DFT results

1. Pd5P2 [C2/c]: r²SCAN bulk modulus B_0 154 GPa
2. Li2Cu3Ge [No. 166]: r²SCAN bulk modulus B_0 83 GPa
3. AgCuHgGeS4 [No. 82]: r2SCAN+rVV10 bulk modulus B_0 73 GPa
4. Ti8Nb [No. 191]: r2SCAN+rVV10 bulk modulus B_0 115 GPa
5. monoclinic CoSb2: r2SCAN+rVV10 bulk modulus B_0 112 GPa
6. CoP2 [No. 14]: r²SCAN bulk modulus B_0 176 GPa
7. ScZr2N3 [No. 164]: r²SCAN bulk modulus B_0 246 GPa
8. α′-FeCo: r²SCAN bulk modulus B_0 201 GPa; vs measured: bulk modulus = 188 GPa (300 K)